First-principles data

Crystal, Symmetry, Case, measured, Method, Result
cubic ZrO2, Fm-3m, -, "ZrO2 (monoclinic, P21/c): smallest direct gap 5.3 eV (electron energy loss spectroscopy)", PBEsol, calculated Eg (direct) 3.752 eV
CdZnSeTe, #24, under an applied pressure of 8 GPa, -, DD-r2SCANH, calculated Eg (direct) 2.186 eV
Cs2HgGeS4, C2, -, -, HSE06, calculated Eg (direct) 3.188 eV
Ba3Sn2O7, #65, -1% (001) biaxial strain, -, HSE06, calculated Eg (direct) 3.660 eV
Cs2AuAs, #63, +1.5% (001) biaxial strain, -, HSE06, calculated Eg (direct) 1.601 eV
K2CdPbO4, #10, -, -, LDA, calculated Eg (direct) 0.916 eV
In3Al2P4Sb, #44, +0.8% uniaxial deformation along [100], -, HSE06, calculated Eg (direct) 1.367 eV; ΔE vs. the undeformed cell 0.503 meV per atom; axial stress under uniaxial loading (tensile positive) 0.799 GPa
Pb2Cd2S3Te, #6, +1.5% uniaxial deformation along [010], -, r2SCAN, calculated Eg (direct) 1.702 eV
Ca5TeSe4, Immm, at 1 GPa, -, BLYP, calculated Eg (direct) 2.256 eV
Mg3BN3, #123, -1% (001) biaxial strain, -, rVV10, calculated Eg (direct) 0.541 eV
Cd4HgSeTe4, I-4, -2.4% uniaxial strain along [110], -, PBEsol, calculated Eg (direct) 0.230 eV
LiRhS2, #166, -, -, TPSSh, calculated Eg (direct) 1.910 eV
Cs2AuBr, #123, at the lattice parameters of Cs2AuCl, -, HSE06, calculated Eg (direct) 3.214 eV
beta-cristobalite SiO2, #122, +4.5% biaxial (100) strain at constant perpendicular cell length, "unstrained SiO2 (P42/mnm): optical gap 8.75 eV (single crystal, 290 K, optical absorption threshold)", DD-RSH-CAM, calculated Eg (direct) 10.68 eV
α-ZnP2, P43212, +1% biaxial strain in the (001) plane, unstrained ZnP2 (P43212): smallest direct gap 2.46 eV (at an unstated temperature), HISS, calculated Eg (direct) 2.497 eV
AgZn2GaTe4, I-42m, -, -, HSEsol+SOC, calculated Eg (direct) 1.282 eV